DFT results

Mg3 O4 Zn1 (Imm2), neutral oxygen-site vacancy (site 1 of 3), 32-atom cell, from the pure elements
functional: HSE
defect formation enthalpy ΔHf: 5.22 eV

Co1 Si1 Ti1 (P4/nmm), neutral silicon on the cobalt site, 24-atom cell, from the pure elements
functional: r²SCAN
defect formation enthalpy ΔHf: 0.43 eV

Au1 Ge3 Sr2 (Fmmm)
functional: HSE
electronic density of states near the Fermi level (within about 0.4 eV): 0.166 states/eV per atom

SnSi3C2Ge2 (Fmm2)
functional: BEEF-vdW
remark: doubtful: it includes the strain energy of another functional's geometry
heat of formation: 0.37 eV/atom

Sc5As4S (I4/m), Sb substituting for As, 1 in 16
functional: r2SCAN+SOC
electronic density of states near the Fermi level (within about 0.4 eV): 0.242 states/eV per atom

Ag1 La1 Y1 Zn1(110) (F-43m), 7.7 Å film
functional: DFT-LDA
remark: doubtful: it includes the strain energy of another functional's geometry
γ_surf: 1.05 J/m2

Al1 Co1 La1 (Pbcm), palladium substituting for cobalt, 1 in 8
functional: r2SCAN-L
electronic density of states near the Fermi level (within about 0.4 eV): 0.760 states/eV per atom

epsilon-InSe, carbon substituting for selenium (site 1 of 2), 1 in 16
functional: HSE12
remark: doubtful
calculated largest eigenvalue gap in the neighborhood of the Fermi level: 0.813 eV
experiment: undoped InSe (P-6m2): band gap = 1.31 eV (4 K, near-band-edge photoluminescence peak)

Mn6Pt2PdNi (P4mm)
functional: GGA-PBEsol
remark: doubtful
length of lattice vector a: 2.779 Å
c-axis lattice parameter: 16.96 Å
D_calc: 11.22 g/cc
average nearest-neighbor distance ⟨dNN⟩: 2.555 Å
mean nearest-neighbour (NN) distance of manganese for a coordination number of 12: 2.644 Å

Ca1 Ge2 O5 (Pbam)
functional: GGA-PBEsol
electron effective mass: 0.31 m_e

Fe2 Hf3 Si4(010) (C2/m), 3.9 Å film
functional: HSE
electron work function: 4.26 eV

Cr1 In1 S3, neutral chromium on the indium site in a sheet, 20-atom cell
functional: r²SCAN
separation of the outermost nuclei along the surface normal: 5.953 Å
average nearest-neighbor outward relaxation at the defect site: -0.374 Å
largest host-atom relaxation distance: 0.622 Å

Au3 Pd2 Sn2 (C2/m)
functional: r²SCAN
electronic density of states near the Fermi level (within about 0.2 eV): 0.265 states/eV per atom

Mg2ZnHg7S6Se4 (C2)
functional: GGA-PBEsol
heat of formation: -0.44 eV/atom

kesterite Cu2ZnGeS4, silver substituting for zinc, 1 in 4
functional: HSE
remark: doubtful: it includes the strain energy of another functional's geometry
substitution energy E_sub: 2.29 eV

BaAuGe (P213)
functional: r²SCAN
electronic density of states near the Fermi level (within about 0.4 eV): 0.454 states/eV per atom

Ca3Pd4Sn2 (C2/m), (010) surface, 9.0 Å film
functional: r²SCAN
γ_surf: 1.05 J/m2

CdZn2S2Se (R3m), (11-20) surface, 9.8 Å film
functional: GGA-PBEsol
electron affinity χ: 3.98 eV

ilmenite-type ZnTiO3 (R-3), Se substituting for Zn, 1 in 8
functional: HSE
remark: doubtful
calculated largest eigenvalue gap in the neighborhood of the Fermi level: 2.518 eV
experiment: undoped ZnTiO3 (R-3): band gap = 3.06 eV

Ag1 Mn1 Zn1 (P4/nmm)
functional: GGA-PBEsol
B0: 150 GPa

B2 Ca1 La1 Ni6 Pt2 (P6/mmm), neutral nickel on the boron site, 36-atom cell, from the pure elements
functional: r²SCAN
defect formation enthalpy ΔHf: 3.15 eV

HfTi2N (Cmmm), (100) surface, 4.6 Å film
functional: HSE
calculated electronic band gap: 0.00 eV

Ba1 Bi1 Cu1 Te3 (P2_1/m)
functional: r²SCAN
remark: doubtful
harmonic average of the effective mass of holes over crystal directions: 0.924 m_e

Cu4 Ni1 Pt3 (Amm2)
functional: GGA-PBEsol
electronic density of states near the Fermi level (within about 0.4 eV): 0.979 states/eV per atom
spin polarization ratio near the Fermi energy: -6.66 %
largest on-site spin moment: 0.155 μB

Ba1 Ge1 Se4 Sr1 (P2_1/m), bismuth substituting for germanium, 1 in 4
functional: DFT-LDA
remark: doubtful: it includes the strain energy of another functional's geometry
substitution energy E_sub: 1.80 eV

Cr1 Pd14 Te1 (P4/mmm)
functional: PBEsol+DMFT
largest local d moment surviving at long times in the paramagnet: 4.406 μB
maximum equal-time d-shell moment: 4.481 μB

Ba2 Ga4 Pd1 Zn3 (P-4m2), neutral palladium on the zinc site (4-fold site), 30-atom cell
functional: HSEsol
electronic density of states near the Fermi level (within about 0.4 eV): 0.391 states/eV per atom

GaAl3N3P (Amm2), neutral N-on-P antisite, 64-atom cell, from the pure elements
functional: r2SCAN+D3(BJ)
remark: doubtful: it includes the strain energy of another functional's geometry
defect formation enthalpy ΔHf: -3.02 eV

Al1 Au1 Ca1 (Pnma)
functional: rev-vdW-DF2
electronic density of states near the Fermi level (within about 0.4 eV): 0.442 states/eV per atom

Hf2 Mg3 N6 Ti1, (100) slab, about 13 Å thick (on the ordered crystal's own axes), with Ca for the outermost Mg
functional: r²SCAN
electron affinity χ: 1.71 eV

RuI3 (P63/mcm), Co substituting for Ru, 1 in 6
functional: PET-OMat-S (machine-learned potential)
remark: doubtful: it includes the strain energy of another functional's geometry
substitution energy E_sub: -0.01 eV

Ir2PdZn4 (I4/mmm)
functional: vdW-DF
electronic density of states near the Fermi level (within about 0.4 eV): 0.237 states/eV per atom